Simulation summary

## C15 Be₂Ta
DFT (LDA) results
calculated energy band gap: 0.0 eV

## tetragonal InLiO₂
DFT-PBE results
average volume per atom: 11 Å³/atom

## magnesium oxide MgO (#225), +1% biaxial strain in the (111) plane
HSE06@PBE results
calculated smallest valence-to-conduction band gap at the same k-point: 6.279 eV
measured: unstrained MgO (Fm-3m): band gap = 7.7 eV (direct, optical)

## CuAu-ordered GaAlAs2 (P-4m2)
DFT-PBEsol results
theoretical density: 4.482 g/cc
mean nearest-neighbour (NN) spacing: 2.457 Å
a: 4.014 Å
lattice parameter c: 5.669 Å
mean bond length between the As site and its 4 nearest neighbours: 2.457 Å

## CsCl-type GaRu, +2% biaxial strain in the (110) plane, other dimensions held
DFT (LDA) results
remark: without LO-TO splitting
highest phonon wavenumber at q = 0 (without LO–TO splitting): 213 cm^-1

## MoWC2 (Pmm2), 1 + 1 superlattice
DFT-PBEsol results
average volume per atom: 10 Å³/atom

## rock-salt SrTe (#225)
GW (G₀W₀@PBE) results
calculated energy band gap: 2.8 eV
measured: smallest direct gap = 3.6 eV (optical spectroscopy)

## w-BN (P63mc), +4.5% shear strain between [1-100] and [0001]
DFT-PBEsol results
vL (polycrystal): 16.06 km/s
polycrystalline transverse sound velocity: 10.54 km/s
Debye temperature (elastic): 1904 K
measured: unstrained BN (w-BN (wurtzite), P63mc): Debye temperature = 1460 K; unstrained BN (wurtzite, P63mc): longitudinal speed of sound = 16000 m/s, or 16 km/s (orientational average, inelastic X-ray scattering), transverse speed of sound = 11450 m/s (orientational average, inelastic X-ray scattering)

## antifluorite Na₂Se, +1.5% uniaxial strain along [001]
DFT-PBEsol results
strain energy per atom: 0.652 meV atom⁻¹
σ_uniaxial (tensile > 0): 0.583 GPa

## sodium iodide NaI (#225)
mBJ results
calculated energy band gap: 5.7 eV
measured: band gap = 5.8 eV

## YAlN2 (P3m1)
DFT-PBEsol results
εs: 12

## HfMoSi (P3m1)
DFT-PBEsol results
mean density of states in a window of roughly ±0.2 eV centred on EF: 0.521 states/eV per atom
average band velocity magnitude at EF: 4.272 10⁵ m/s
G_Hill: 45.18 GPa
aggregate Young's modulus Y (VRH): 123.6 GPa
C11: 214.0 GPa
C12: 100.4 GPa

## O3-NaO₂Rh
HSE06@PBE results
calculated energy band gap: 3.1 eV
measured: band gap = 1.8 eV (298 K, UV-vis diffuse reflectance)

## AlBN2 (P3m1), -0.75% uniaxial strain along [1-100]
DFT-PBEsol results
average transverse strain: 0.175 %

## wurtzite GaN
PET-MAD-S 1.6 (machine-learned potential) results
C44: 93.67 GPa
Voigt-Reuss-Hill Poisson ratio ν_VRH: 0.257
Vickers hardness (empirical model): 16.53 GPa
vL (polycrystal): 7.398 km/s
polycrystalline transverse sound velocity: 4.231 km/s
Debye temperature (elastic): 622.4 K
measured: C44 = 105 GPa (single crystal, 300 K), Poisson's ratio = 0.183 (298 K), microindentation hardness = 10.2 GPa (wurtzite), longitudinal speed of sound = 8 km/s (wurtzite), transverse speed of sound = 4.444 km/s (single crystal, average of measured single-crystal elastic constants), Debye temperature = 636 K (wurtzite, 0 K, from elastic constants, derived from measured elastic constants)

## AlB2-type B₂Y, at 6 GPa
DFT-PBEsol results
mean density of states in a window of roughly ±0.2 eV centred on EF: 0.333 states/eV per atom
average band velocity magnitude at EF: 5.930 10⁵ m/s
ħω_p (directional average): 5.355 eV
free-carrier plasma energy in the ab plane: 5.595 eV
free-carrier plasma energy in the c direction: 4.841 eV
mean ρ0 × λ over crystal directions: 10.94 10⁻¹⁶ Ω m²